Calculated properties

SevenNet-l3i5+D3(BJ) (machine-learned potential) predicts that marcasite-type ruthenium diarsenide ((001) biaxial strain, ε = +3%) (remark: without LO-TO splitting) has a highest optical phonon frequency at Γ of 274 1/cm. r2SCAN gives ordered Ga<sub>0.5</sub>In<sub>0.5</sub>N (P3m1, trigonal) (remark: without LO-TO splitting) a highest optical phonon frequency at Γ of 661 1/cm. PBE predicts that ordered Mg<sub>0.75</sub>Zn<sub>0.25</sub>O (Pm-3m, cubic) (+1% [110] uniaxial strain) (remark: without LO-TO splitting) has a highest optical phonon frequency at Γ of 510 1/cm. PBEsol predicts that InGaSb2 (P3m1) (+2% uniaxial strain along [11-20]) (remark: without LO-TO splitting) has a highest optical phonon frequency at Γ of 203 1/cm. PBEsol predicts that ordered Ta<sub>0.5</sub>Nb<sub>0.5</sub>Bi (Imm2, orthorhombic) (remark: without LO-TO splitting) has a highest optical phonon frequency at Γ of 215 1/cm. PBE predicts that NbTiCa<sub>2</sub>Se<sub>6</sub> (P-3m1, trigonal) (remark: without LO-TO splitting) has a highest optical phonon frequency at Γ of 297 1/cm. PBE gives aluminum oxide (Pnnm, orthorhombic) (pressurized to 4 GPa) (remark: without LO-TO splitting) a highest optical phonon frequency at Γ of 1168 1/cm. As measured, Al2O3 (corundum, R-3c) at ambient pressure has a highest zone-centre phonon of 751 cm⁻¹ (ceramic, Raman backscattering). PBEsol gives cotunnite-type zirconium dioxide (Pnma, orthorhombic) (remark: without LO-TO splitting) a highest optical phonon frequency at Γ of 678 1/cm. When ZrO2 (monoclinic, P21/c) is measured, the highest zone-centre phonon is 757 cm⁻¹ (highest Raman-active mode, Raman spectroscopy). MACE-MPA-0 (machine-learned potential) gives GaScYN<sub>3</sub> (P3m1, trigonal) (remark: without LO-TO splitting) a highest optical phonon frequency at Γ of 588 1/cm. PBEsol gives GaAlB<sub>2</sub>N<sub>4</sub> (Amm2, orthorhombic) (remark: without LO-TO splitting) a highest optical phonon frequency at Γ of 940 1/cm. PET-OMat-S (machine-learned potential) gives BiInCu<sub>6</sub> (Pmm2, orthorhombic) (remark: without LO-TO splitting) a highest optical phonon frequency at Γ of 211 1/cm. MACE-MPA-0 (machine-learned potential) predicts that NiZrHf<sub>2</sub>Si<sub>4</sub> (Pm, monoclinic) (remark: without LO-TO splitting) has a highest optical phonon frequency at Γ of 398 1/cm. r2SCAN predicts that HfO2 (P42/nmc) (remark: without LO-TO splitting) has a highest optical phonon frequency at Γ of 676 1/cm. In the lab, HfO2 (P21/c) shows a highest zone-centre phonon of 773 cm⁻¹ (Raman scattering). PET-OMat-S (machine-learned potential) predicts that NbHf<sub>4</sub>CrN<sub>6</sub> (P-3m1, trigonal) (remark: without LO-TO splitting) has a highest optical phonon frequency at Γ of 544 1/cm. MACE-MPA-0 (machine-learned potential) gives AuBSi (P6<sub>3</sub>/mmc, hexagonal) (remark: doubtful: it relaxed to a cell whose proportions differ from the given one's by over 8%; without LO-TO splitting) a highest optical phonon frequency at Γ of 597 1/cm. MACE-MPA-0 (machine-learned potential) gives Ni<sub>2</sub>Ir<sub>4</sub>Fe<sub>3</sub>Si<sub>3</sub> (P-3m1, trigonal) (remark: without LO-TO splitting) a highest optical phonon frequency at Γ of 359 1/cm. PBEsol gives SZO (P4mm, tetragonal) (remark: without LO-TO splitting) a highest optical phonon frequency at Γ of 565 1/cm. PBE predicts that a two-dimensional structure of CaH<sub>2</sub>O<sub>2</sub> (remark: without LO-TO splitting) has a highest optical phonon frequency at Γ of 3796 1/cm. CHGNet 0.3.0 (machine-learned potential) gives ruthenium metal (remark: without LO-TO splitting) a highest optical phonon frequency at Γ of 99 1/cm. PET-OMat-S (machine-learned potential) gives VWN<sub>2</sub> (P6<sub>3</sub>/mmc, hexagonal) (remark: without LO-TO splitting) a highest optical phonon frequency at Γ of 666 1/cm. GFN1-xTB (tight binding) predicts that CuAu-type In<sub>0.5</sub>Ga<sub>0.5</sub>P (remark: without LO-TO splitting) has a highest optical phonon frequency at Γ of 334 1/cm. In the lab, In0.5Ga0.5P (alloy, F-43m) shows a highest zone-centre phonon of 372 cm⁻¹ (infrared transmission). PBE gives a two-dimensional structure of ZrSSe (remark: without LO-TO splitting) a highest optical phonon frequency at Γ of 311 1/cm. SevenNet-0 (machine-learned potential) gives ScInGa2O6 (P-3m1) (remark: without LO-TO splitting) a highest optical phonon frequency at Γ of 642 1/cm. PET-OMat-S (machine-learned potential) gives Pd<sub>2</sub>PtFe<sub>9</sub> (Cmmm, orthorhombic) (remark: without LO-TO splitting) a highest optical phonon frequency at Γ of 270 1/cm. SevenNet-0 (machine-learned potential) gives Pb<sub>2</sub>NI (R-3m, rhombohedral) (remark: without LO-TO splitting) a highest optical phonon frequency at Γ of 255 1/cm. PBE predicts that zinc-blende ZnS (remark: without LO-TO splitting) has a highest optical phonon frequency at Γ of 263 1/cm. In experiments on it, the highest zone-centre phonon is 277 cm⁻¹ (Raman scattering at room temperature). PBEsol gives ordered Hf<sub>0.5</sub>Zr<sub>0.5</sub>O<sub>2</sub> (I4<sub>1</sub>/a, tetragonal) (remark: without LO-TO splitting) a highest optical phonon frequency at Γ of 694 1/cm. PET-OMat-S (machine-learned potential) gives KScBiTaO6 (P4mm) (remark: without LO-TO splitting) a highest optical phonon frequency at Γ of 751 1/cm. PET-OMat-S (machine-learned potential) gives Mn7Co (Pmmm) (remark: without LO-TO splitting) a highest optical phonon frequency at Γ of 268 1/cm. MACE-MPA-0 (machine-learned potential) gives aluminium niobate (Cmmm, orthorhombic) (remark: without LO-TO splitting) a highest optical phonon frequency at Γ of 781 1/cm. SevenNet-l3i5 (machine-learned potential) predicts that Ca2In2O5 (I4/mmm) (remark: without LO-TO splitting) has a highest optical phonon frequency at Γ of 858 1/cm. PBE predicts that In<sub>3</sub>YN<sub>4</sub> (Cmmm, orthorhombic) (remark: without LO-TO splitting) has a highest optical phonon frequency at Γ of 545 1/cm.